Computed values

CdZn5Se5Te (Cm) was studied in MS2 (remark: doubtful: it includes the strain energy of another functional's geometry), where its formation enthalpy equals -0.59 eV/atom.
Ru2Fe4Co5Ni (I4/mmm) was studied in PET-OMat-S (machine-learned potential), where its formation enthalpy equals 0.07 eV/atom.
PtAsBr (P3m1) was studied in PET-MAD-S 1.6 (machine-learned potential) (remark: doubtful: it includes the strain energy of another functional's geometry), where its formation enthalpy equals -0.42 eV/atom.
BaFe2S4 (I4/m) was studied in PET-OMat-S (machine-learned potential), where its formation enthalpy equals -0.89 eV/atom.
Within PBE+D3(BJ), BaSrPb6 (Fm-3m) is found to have a formation enthalpy of -0.40 eV/atom.
Within GGA-PBE, CuAuSn (I4/mmm) is found to have a formation enthalpy of -0.11 eV/atom.
Within GGA-PBE, 1T-IrTe2 is found to have a formation enthalpy of -0.26 eV/atom.
BiSbTe3 (R-3m) was studied in PET-OMat-S+D3(BJ) (machine-learned potential), where its formation enthalpy equals -0.17 eV/atom.
Within GGA-PBEsol, HfZrC2 (P4/mmm) is found to have a formation enthalpy of -0.98 eV/atom.
weberite-type La3TaO7 (Cmcm) was studied in WC (remark: doubtful: it includes the strain energy of another functional's geometry), where its formation enthalpy equals -3.41 eV/atom.
Within GGA-PBEsol, Sn3Si8Ge (P31m) is found to have a formation enthalpy of 0.13 eV/atom.
HfTiO4 (I41/a) was studied in r²SCAN (remark: doubtful: it includes the strain energy of another functional's geometry), where its formation enthalpy equals -3.62 eV/atom. Experiment gives HfTiO4 (orthorhombic alpha-PbO2 type, disordered, Pbcn) a formation enthalpy of -2034 kJ/mol (powder, 298 K, oxide-melt solution calorimetry with tabulated oxide enthalpies).
Within DFT-LDA, Ti4Ni4GeSi3 (Pm) is found to have a formation enthalpy of -0.86 eV/atom.
Within GGA-PBEsol, ZrPtGe (F-43m) is found to have a formation enthalpy of -1.03 eV/atom.
Si4GeC3 (P-43m) was studied in PET-MAD-S 1.6 (machine-learned potential), where its formation enthalpy equals 0.16 eV/atom.
Within PET-MAD-S 1.6 (machine-learned potential), TiGeSi (F222) is found to have a formation enthalpy of -0.44 eV/atom.
CoNiCu2Al6 (P3m1) was studied in GGA-PBEsol, where its formation enthalpy equals -0.43 eV/atom.
Zn2Zr4NiPdIn2 (Amm2) was studied in SevenNet-l3i5 (machine-learned potential) (remark: doubtful: it relaxed to a cell whose proportions differ from the given one's by over 8%), where its formation enthalpy equals -0.42 eV/atom.
Within PET-OMat-S+D3(BJ) (machine-learned potential), TaReS4 (Pm) is found to have a formation enthalpy of -0.98 eV/atom.
Within GGA-PBEsol, AgP2 (P21/c) is found to have a formation enthalpy of -0.04 eV/atom. In the lab, it shows a formation enthalpy of -44.3 kJ/mol.
Cs2NaLiSiO4 (P1) was studied in GGA-PBE, where its formation enthalpy equals -2.08 eV/atom.
BaPbTi2O6 (Imm2) was studied in GGA-PBE, where its formation enthalpy equals -2.70 eV/atom.
Within DFT-LDA, Ga2Al2N2AsP (P2) is found to have a formation enthalpy of -0.57 eV/atom.
Within SevenNet-l3i5 (machine-learned potential), Sc4O3Se2S (C2) is found to have a formation enthalpy of -2.40 eV/atom.
Nb3Sb (Pm-3n) was studied in LAK, where its formation enthalpy equals -0.35 eV/atom.
Within BLYP, Mg7GeN6 (Ibam) (remark: doubtful: it includes the strain energy of another functional's geometry) is found to have a formation enthalpy of -0.85 eV/atom.
VPdNi (Imm2) was studied in GGA-PBE, where its formation enthalpy equals -0.23 eV/atom.
chalcopyrite CuInSe2 (I-42d) was studied in r²SCAN (remark: doubtful: it includes the strain energy of another functional's geometry), where its formation enthalpy equals -0.56 eV/atom. In experiments on it, the formation enthalpy is -200 kJ/mol.
SrCa2PbO (P4/mmm) was studied in GGA-PBEsol, where its formation enthalpy equals -1.57 eV/atom.
Within GGA-PBE, Ga3Al2Sb5 (R3m) is found to have a formation enthalpy of -0.17 eV/atom.
In4AlGaP3As3 (Cm) was studied in PET-OMat-S (machine-learned potential), where its formation enthalpy equals -0.28 eV/atom.
Within PET-OMat-S (machine-learned potential), SrCdAlSi2 (P3m1) is found to have a formation enthalpy of -0.12 eV/atom.